Calculated properties

When Li2MnCl4 (Fmmm) is calculated with PBEsol (remark: doubtful), the electron effective mass m* is 7.23 m_0. When Ag2CuSn (P3m1) is calculated with PBEsol (remark: doubtful), the Fermi velocity averaged over the Fermi surface is 9.273 10⁵ m/s. We ran LDA on AlBP2 (R3m) and found that its volume is 15.7 Å3/atom. When Sc2GaAlN4 (C2/m) is calculated with PET-OMat-S (machine-learned potential), the E_form is -1.25 eV atom⁻¹. We ran WC on NbWS4 (Cm) (-4.5% axial strain in the [010] direction) and found that its calculated electronic band gap is 0.00 eV. We ran r2SCAN on Ni3Sn (R-3m) (remark: doubtful: it includes the strain energy of another functional's geometry) and found that its E_form is 0.42 eV atom⁻¹. In experiments on Ni3Sn (MgCd3 type, P63/mmc), the formation enthalpy is -24.6 kcal/mol (298 K). We ran LDA on ordered ZnSe0.5Te0.5 (P3m1) (uniaxial strain ∥ [0001]: +3%, transverse dimensions constant) (remark: without LO-TO splitting) and found that its highest phonon wavenumber at q = 0 (without LO–TO splitting) is 204 cm^-1. When Ag3Cu3Sn2 (Pm) is calculated with r2SCAN (remark: doubtful: it includes the strain energy of another functional's geometry), the E_form is 0.08 eV atom⁻¹. We ran PET-OMat-S (machine-learned potential) on Cu2ZnSiSe4 (I-4) and found that its bulk modulus B0 is 63 GPa. We ran PET-OMat-S (machine-learned potential) on Ti4Pt3NiGe4 (R3m) and found that its E_form is -0.81 eV atom⁻¹. When KBiHf2O6 (Pmm2) (at 5 GPa) is calculated with PET-OMAD-S+D3(BJ) (machine-learned potential), the volume is 13.2 Å3/atom. We ran PBE+D3(BJ) on SeBr4 (P212121) and found that its electron effective mass m* is 0.77 m_0. When In5GaN6 (P3m1) ((0001) plane strained biaxially by +3%) is calculated with PBEsol, the E_strain is 19.84 meV atom⁻¹ and the average in-plane stress (tensile positive) is 6.988 GPa. When Pd2NI (P42) is calculated with PET-MAD-S 1.6 (machine-learned potential), the volume is 21.6 Å3/atom. We ran PBEsol on L10 FePd (ferromagnetic (100) planes stacked antiferromagnetically) and found that its electronic density of states near the Fermi level (within about 0.4 eV) is 1.133 states/eV per atom, its largest local magnetic moment (spin contribution) is 2.883 μB and its ΔE relative to the FM-initialized calculation is 96.78 meV per Fe atom. Experiment gives FePd (P4/mmm) an ordered moment of 3.01 μB (for Fe, extrapolated from room temperature to 0 K, by neutron diffraction). When Co2NiPtGe2Si2 (P4mm) is calculated with PBE, the calculated electronic band gap is 0.00 eV.